## Pt3Cu2 (R-3m)
DFT-r2SCAN results
DOS within ~0.2 eV of EF: 0.758 states/eV per atom

## VCu3 (P6_3/mmc)
DFT-HSE06 results
remark: not the ground state
E_f: 0.1 eV/atom

## CuYS2 (P-4m2)
LAK results
cell volume per atom: 24 Å³/atom
experiment: CuYS2 (Pnma): volume = 21.06 Å³/atom (diffraction)

## chalcopyrite copper indium sulfide
DFT-r2SCAN results
cell volume per atom: 21 Å³/atom
experiment: volume = 21.20 Å³/atom (diffraction)